Within PBEsol, a sheet of WMoS4 (-0.75% biaxial strain in its plane) is found to have an average nearest-neighbour interatomic distance of 2.390 Å, a thickness t measured between outermost atomic centres of 3.144 Å, a minimum distance from Mo to its nearest neighbors of 2.389 Å and a distance from molybdenum to the furthest atom in its first coordination sphere of 2.393 Å.

tetragonal sodium manganese indium telluride (NaMn2InTe4) (space group I-42m, no. 121) was studied in r2SCAN, where its calculated VBM–CBM gap equals 1.67 eV.

orthorhombic GaInAsSb (space group Pmm2, no. 25) (at the lattice parameters of InGaPSb) was studied in PBE (remark: without LO-TO splitting), where its highest phonon wavenumber at q = 0 (without LO–TO splitting) equals 229 cm^-1.

tetragonal Ga2InN2Sb (space group I-4m2, no. 119) was studied in PBEsol, where its E_f equals 0.06 eV/atom.

Sn3GeO8 (space group Pmmm) was studied in PW91 (remark: doubtful: it includes the strain energy of another functional's geometry), where its energy difference ΔE with respect to the Immm ordered configuration equals 18.25 meV per atom.

Within PBE, VNbS4 (space group I-4m2) is found to have a DOS within ~0.2 eV of EF of 0.497 states/eV per atom.

orthorhombic intermetallic FeCo2Pt (space group Pmm2, no. 25) (ε_[010] = +2.4%, uniaxial) was studied in AM05, where its net spin moment equals 1.57 μ_B/atom.

tetragonal intermetallic CaAg3 (space group I4/mmm, no. 139) was studied in r2SCAN, where its unit-cell edge length a equals 4.450 Å, its lattice constant c equals 8.235 Å, its calculated density equals 7.406 g/cm³ and its average nearest-neighbour interatomic distance equals 3.031 Å.

Experimentally, unstrained TiSrO3 (perovskite, Pm-3m) has a smallest direct gap of 3.75 eV (ellipsometry). Within LDA, cubic TiSrO3 (space group Pm-3m, no. 221) (uniaxial [111] strain of +2.4%, laterally clamped) is found to have a calculated minimum direct band gap of 2.035 eV.

Within PBE, tetragonal niobium tantalum carbide (NbTaC2) (space group P4/mmm, no. 123) is found to have a calculated density of 11.01 g/cm³, an average nearest-neighbour interatomic distance of 2.239 Å, a unit-cell edge length a of 3.167 Å, a lattice constant c of 4.478 Å and a mean Nb-site bond distance (CN = 6) of 2.239 Å.

monoclinic Bi3SbSeTe5 (space group Cm, no. 8) was studied in PET-OMat-S+D3(BJ) (machine-learned potential), where its lowest zone-centre optic mode frequency (negative when imaginary) equals 32.89 cm^-1.

Within PBEsol, tetragonal intermetallic Cr2Bi (space group I4/mmm, no. 139) (remark: doubtful) is found to have a DOS within ~0.2 eV of EF of 1.149 states/eV per atom and a Fermi-surface average of vF of 3.120 10⁵ m/s.